Simulation summary

In the lab, Ga2Au (Fm-3m) at ambient pressure shows a resistivity of 12.9 μΩ cm (293 K, quoted from Jan and Pearson). Calculations on Ga2Au [Fm-3m] (at 2.5 GPa) with r2SCAN meta-GGA yield a phonon-limited resistivity at 300 K of 9.5 μΩ cm.

With GGA-PBEsol, we obtain for LiZr [Pm-3m] a phonon-limited resistivity at 300 K of 34.4 μΩ cm.

With GGA-PBEsol, we obtain for CuAgIrRh [P3m1] a phonon-limited resistivity at 300 K of 12.1 μΩ cm.

With GGA-PBEsol, we obtain for NiAs-type ScTe a phonon-limited resistivity at 300 K of 48.2 μΩ cm.